At the HSE06+D3(BJ) level, trigonal cadmium metaarsenate [P-31m] shows a theoretical band gap of 4.0 eV.
At the rev-vdW-DF2 level, Sn2Si3C4Ge [R3m] (at 4.5 GPa) shows a volume of 14 Å³/atom.
According to GGA-PBE, rhombohedral Al5 As2 N2 P1 [R3m] (-2.4% [0001] uniaxial strain) has a mean transverse strain of 0.700 %.
According to optB88-vdW, L12 MgAg3 [Pm-3m] has a volume of 18 Å³/atom. When it is measured, the volume is 17.34 Å³/atom (diffraction).
According to r²SCAN, BiSb [R3m] has a volume of 34 Å³/atom.
At the Stillinger-Weber (force field) level, trigonal ordered Cd0.5Hg0.5S0.5Se0.5 [P3m1] (+1.5% [11-20] uniaxial strain) shows a lowest optical phonon at the zone centre (negative if imaginary) of 67.41 cm⁻¹.
According to HSE06, MgCr2O4 [Fd-3m] (remark: not the ground state) has a theoretical band gap of 4.2 eV. In the lab, MgCr2O4 (Fd-3m) shows a band gap of 3.47 eV (nanostructure, UV-vis absorbance).
At the r²SCAN+rVV10 level, B2 CoAl [Pm-3m] shows an elastic constant C44 of 166.4 GPa, a Poisson's ratio (Hill average) of 0.225, a longitudinal speed of sound in a polycrystal of 7.761 km/s, a transverse speed of sound in a polycrystal of 4.622 km/s and an elastic Debye temperature of 681.7 K. Measurements on it find a Debye temperature of 630 K (calorimetric, adiabatic low-temperature calorimetry).
According to rev-vdW-DF2, monoclinic Pb3 Se3 Sn1 Te1 [Pm] has an energy of formation of -0.5 eV/atom.
According to MEAM (force field), rhombohedral Co1 Cu1 [R-3m] has a volume of 12 Å³/atom.
At the GGA-PBEsol level, monoclinic Hf1 O6 Si1 Zr1 [P2] (+4.5% [010] uniaxial strain) shows a volume of 21 Å³/atom.
At the r²SCAN level, RbCa4AsO3 [P-6m2] shows a density of 2.779 g/cm³, a mean distance to the nearest neighbour of 2.387 Å, a lattice constant a of 7.408 Å, a lattice constant c of 4.636 Å and a mean distance from the Rb site to its 12 nearest neighbours of 3.179 Å.
At the MACE-MPA-0 (machine-learned potential) level, pyrophanite (manganese titanate) (-1% [0001] uniaxial strain) shows a volume of 11 Å³/atom. Experimentally, unstrained MnTiO3 (R-3) has a volume of 10.89 Å³/atom (diffraction).
At the r²SCAN level, Hf6CN3 [Pm] (-0.75% biaxial strain in the (100) plane) shows a lattice constant a of 5.594 Å, a lattice constant b of 3.197 Å, a lattice constant c of 7.939 Å, a density of 13.52 g/cm³, a mean distance to the nearest neighbour of 2.254 Å and a shortest distance from Hf to its first shell of neighbours of 2.249 Å.
According to GGA-PBE, a free-standing 2D crystal of Se4 Sn1 Ti1 has a lattice constant a of 3.643 Å, a lattice constant b of 6.631 Å, a mean distance to the nearest neighbour of 2.615 Å, a height between the outermost atoms of 3.156 Å, a shortest distance from Sn to its first shell of neighbours of 2.717 Å and a longest distance from Sn to its first shell of neighbours of 2.770 Å.
At the r²SCAN level, a sheet of VSnSe4 (-2% uniaxial strain in its plane, at right angles to a shortest lattice vector) shows a density of states within about 0.2 eV of the Fermi level of 0.378 states/eV per atom.
According to GFN1-xTB (tight binding), orthorhombic Co3 Ni1 Si8 [Cmmm] (-0.5% (001) biaxial strain) has a volume of 14 Å³/atom.
According to r²SCAN, cubic titanium dichloride [Fm-3m] has a largest spin moment on one atom of 1.676 μB.
According to PET-OMat-S (machine-learned potential), trigonal As3 In6 N2 Sb1 [P3m1] has a volume of 26 Å³/atom.
At the PET-OMAD-S (machine-learned potential) level, tetragonal Ba1 In2 [P4/nmm] shows a volume of 33 Å³/atom.
At the SevenNet-l3i5 (machine-learned potential) level, rhombohedral Bi1 Li2 Nb1 S6 [R-3] shows a lowest optical phonon at the zone centre (negative if imaginary) of -69.29 cm⁻¹.
At the GGA-PBE level, cubic Ga4 Ho3 Mn4 [I-43m] shows a lattice constant a of 7.497 Å.
According to Stillinger-Weber (force field), ZnCd2Hg3S3Te3 [Cm] (+0.5% biaxial strain in the (001) plane) has an energy relative to the unstrained cell of 0.472 meV/atom and a mean in-plane stress, positive in tension of 0.534 GPa.
At the GGA-PBE level, monoclinic Al3 As2 P1 [Cc] (remark: doubtful) shows a mean electron mass of 0.33 m_e.